How well do first-principles methods describe HfCoSn (P-62c)?

### Lattice constant a
| source | value | notes |
|---|---|---|
| GGA-PBE | 7.113 Å | calculated |
| r²SCAN | 7.059 Å | calculated |
| GGA-PBEsol | 7.029 Å | calculated |
| lab | 7.131 Å | single crystal, single-crystal X-ray diffraction |

### Lattice constant c
| source | value | notes |
|---|---|---|
| r²SCAN | 7.115 Å | calculated |
| GGA-PBE | 7.146 Å | calculated |
| GGA-PBEsol | 7.054 Å | calculated |
| lab | 7.054 Å | single crystal, single-crystal X-ray diffraction |